DFT results

Compound; Symmetry; Case; Theory; Remark; Result; observed
HgZn7Te8; P3m1; -; PET-MAD-S 1.6 (machine-learned potential); -; "shear modulus (Hill average) 22.28 GPa; Young's modulus (Hill average) 57.50 GPa; elastic constant C11 76.55 GPa; elastic constant C12 32.87 GPa; elastic constant C13 25.81 GPa; elastic constant C33 89.59 GPa"; -
PdNiSi4; R-3m; -; revTPSS; -; density of states within about 0.2 eV of the Fermi level 0.346 states/eV per atom; -
GaB2N2As; P3m1; in the GaB2N2P lattice; r²SCAN+rVV10; -; "mean distance to the nearest neighbour 1.863 Å; mean distance from the As site to its first shell of neighbours 2.559 Å"; -
PdSnBi2; Cmmm; -; PBEsol+DMFT; -; "largest lasting moment of a d shell in the paramagnet 0.010 μB; largest instantaneous moment of a d shell 0.683 μB; mass enhancement of the quasiparticles 1.004"; -
Hf3ZrO8; P-43m; -; PBEsol; doubtful: two programs disagree under PBEsol; lowest optical phonon at the zone centre (negative if imaginary) -122.6 cm⁻¹; -
HfV3C2N2; P3m1; in the HfTa3C2N2 lattice; SCAN; -; calculated band gap 0.00 eV; -
KInH2; Cmcm; -; PBEsol0; -; elastic Debye temperature 220.7 K; -
Au2MnGeS4; I-4; -; PET-OMat-S (machine-learned potential); -; energy of formation -0.21 eV/atom; -
KTaAs2; I-42d; -; evGW@r²SCAN; -; calculated smallest direct gap 1.340 eV; -
W3Mo3Al2; R32; -; PBEsol; -; "lowest optical phonon at the zone centre (negative if imaginary) 133.4 cm⁻¹; resistivity from phonons at 300 K (in the basal plane) 24.34 μΩ cm; resistivity from phonons at 300 K (along c) 24.20 μΩ cm; electron-phonon coupling constant λ 0.368; electrons' mean free path at 300 K 6.069 nm"; -
CdZnSSe; P-6m2; -; HISS+SOC; -; calculated smallest direct gap 1.811 eV; Cd0.5Zn0.5S0.5Se0.5 (wurtzite, P63mc): band gap 2.45 eV (film, 300 K, optical transmission)
La3Ga2; I4/mmm; +3% biaxial strain in the (001) plane; WC; -; volume 27.6 Å³/atom; -
half-Heusler TiIrAs; F-43m; -; LDA; -; energy of formation -0.83 eV/atom; -
SrCaSSe; R3m; -; r2SCAN; without LO-TO splitting; top optical phonon 235 cm-1; -
Mg4TeSe3; Pm-3m; -1% (111) biaxial strain; PET-OMat-S (machine-learned potential); -; "energy relative to the unstrained cell 1.656 meV/atom; mean in-plane stress, positive in tension -1.206 GPa"; -
Zn2GaAl; C2/m; -; HISS; -; lowest optical phonon at the zone centre (negative if imaginary) 69.93 cm⁻¹; -
BaCaBeSb2; Cmc2_1; -0.8% (100) biaxial strain; HSE06; -; calculated smallest direct gap 0.768 eV; -
NaBaSF; P4/nmm; +3.6% uniaxial strain along [001]; HSE06; -; calculated smallest direct gap 4.236 eV; -
MgAl2Se3S; Cm; -; PBEsol; -; volume 24.0 Å³/atom; -
CaTiF6; Fm-3m; uniaxial strain ε = -1% along [110]; PBEsol; -; volume 17.4 Å³/atom; unstrained CaTiF6 (R-3m): volume 16.99 Å³/atom (diffraction)
CdGePBi; I212121; -; r2SCAN; -; volume 27.9 Å³/atom; -
TiRhZn; P4mm; -; r2SCAN; -; "density of states within about 0.2 eV of the Fermi level 0.491 states/eV per atom; Drude plasma energy (mean over directions) 2.630 eV; Drude plasma energy (in the basal plane) 3.153 eV; Drude plasma energy (along c) 0.931 eV; resistivity times mean free path, ρλ (mean over directions) 23.98 10⁻¹⁶ Ω m²; resistivity times mean free path, ρλ (in the basal plane) 16.48 10⁻¹⁶ Ω m²"; -
tetragonal rutile SnO2; -; -3% (110) biaxial strain; HSE06; -; calculated smallest direct gap 3.447 eV; unstrained SnO2 (rutile, P42/mnm): band gap 3.8 eV (powder, UV-vis-NIR diffuse reflectance)
MgHg2ZnTe4; P3m1; -; r²SCAN+SOC; -; energy of formation -0.49 eV/atom; -